## La2O3 (space group P-3m1), +2.4% biaxial strain in the (10-10) plane
DFT (LDA) results
V/N: 16 A^3/atom
observed: unstrained La2O3 (Ia-3): volume = 18.62 Å³/atom (diffraction)

## NbLi2AsO6 (space group R3), +3% uniaxial strain parallel to [0001]
DFT-PBE results
V/N: 11 A^3/atom

## CrMoC2S2 (space group P2/m)
DFT-PBEsol results
V/N: 13 A^3/atom

## B3 BeTe
DFT-PBE results
V/N: 23 A^3/atom

## InRhLi2O4 (space group P-3m1)
optB86b-vdW results
V/N: 13 A^3/atom

## Pt3Se4Te2 (space group P-3m1), ordered P-3m1 structure with 33% unlike-atom pairs
PBE+D3(BJ) results
V/N: 21 A^3/atom

## ordered Sn0.125Ge0.875 (space group Pmm2)
PET-MAD-S 1.6 (machine-learned potential) results
V/N: 24 A^3/atom

## AlZr2Ti (space group R-3m), +1.6% uniaxial strain parallel to [11-20]
SevenNet-0 (machine-learned potential) results
V/N: 20 A^3/atom